- Ru2PtGa4 (I4/mmm): r²SCAN+SOC N(E) within ~0.2 eV of E_F 0.403 states/eV per atom
- Ir6Zn3ZrAl2 (Immm), +1.5% biaxial strain in the (100) plane, other dimensions held: PET-OMat-S (machine-learned potential) lowest optical-branch frequency at the BZ center (negative for an imaginary mode) 76.52 1/cm
- In3Al2PSb4 (R3m): PBEsol mean atomic volume 30 Å^3/atom
- Al3AsSb2 (I-4m2), +1.5% uniaxial strain along [001]: r2SCAN lattice parameter along the a axis 4.236 Å, cell parameter along the c axis 18.29 Å, calculated density 4.040 g cm⁻³, mean NN distance 2.589 Å, smallest first-neighbour distance of antimony 2.655 Å, largest Sb–ligand distance in the first coordination shell 2.655 Å
- AlBN2 (P-4m2), -1% biaxial strain in the (001) plane: rSCAN strain-induced change in total energy 2.997 meV atom⁻¹, average in-plane stress (tensile positive) -5.651 GPa
- Sc2Co2MnRuGe4 (C222): MACE-MPA-0 (machine-learned potential) (remark: not the ground state) Hill-averaged shear modulus G_H 43.06 GPa, Hill-averaged Young's modulus 114.7 GPa, VRH Poisson's ratio 0.332, polycrystalline longitudinal elastic wave velocity v_l 4.976 km/s, transverse sound velocity v_t of the polycrystalline aggregate 2.497 km/s, Debye temperature from elastic constants 332.8 K
- TaN (P-62m), at 8 GPa: optB86b-vdW N(E) within ~0.2 eV of E_F 0.094 states/eV per atom
- CsRbCd2P2 (P4mm), +1.6% biaxial strain in the (001) plane: PBEsol0+SOC (remark: without LO-TO splitting) highest Γ-point phonon frequency 250 1/cm
- LiAg2La3O6 (C2/m): PBEsol theoretical smallest direct gap 3.144 eV
- VWO5 (P4/n): HISS net magnetic moment μ 0.1 μB per atom
- ZrTiTe4 (P2/m): rVV10 (remark: without LO-TO splitting) highest Γ-point phonon frequency 230 1/cm
- La2PdZn2 (C2/m): AM05 mean atomic volume 22 Å^3/atom
- NaBeP (P4/nmm): PET-OMat-S+D3(BJ) (machine-learned potential) mean atomic volume 15 Å^3/atom
- BaCu2GeS4 (P3121), +1.6% biaxial strain in the (0001) plane: HSE06 theoretical smallest direct gap 2.344 eV [observed: unstrained BaCu2GeS4 (P3121): band gap 2.47 eV (powder)]
- infinite-layer CaCuO2, +1% uniaxial strain along [100]: SevenNet-0 (machine-learned potential) strain-induced change in total energy 0.680 meV atom⁻¹, uniaxial tensile stress (negative in compression) 1.801 GPa
- YHf2N3 (P-3m1): rev-vdW-DF2 formation energy from the elements -2.0 eV/atom
- Sr2NaLaIr (P4/mmm): HISS N(E) within ~0.2 eV of E_F 0.511 states/eV per atom
- SrRu2GeAs (I4mm): PBEsol+DMFT max. long-lived d moment (PM state) 0.088 μB, maximum equal-time d-shell moment 1.439 μB, mass enhancement m*/m 1.125
- Na3GaP2O8 (C2/m): HSE06 theoretical energy band gap 6.0 eV
- SnSi3 (P3m1): r2SCAN lattice parameter along the a axis 4.027 Å, cell parameter along the c axis 6.693 Å, calculated density 3.586 g cm⁻³, mean NN distance 2.423 Å
- SrAg6F8 (R-3): PBEsol (remark: doubtful: it relaxed to a cell whose proportions differ from the given one's by over 8%) theoretical energy band gap 0.7 eV
- Hf3NbTa4Ge4 (Amm2): HSE06 formation energy from the elements -0.6 eV/atom
- NbP2 (C2/m), +2.4% uniaxial strain along [010]: optB88-vdW mean atomic volume 17 Å^3/atom
- SiC (P3m1): revTPSS formation energy from the elements -0.4 eV/atom [observed: SiC (cubic, beta, F-43m): formation enthalpy -65.3 kJ/mol (298.15 K)]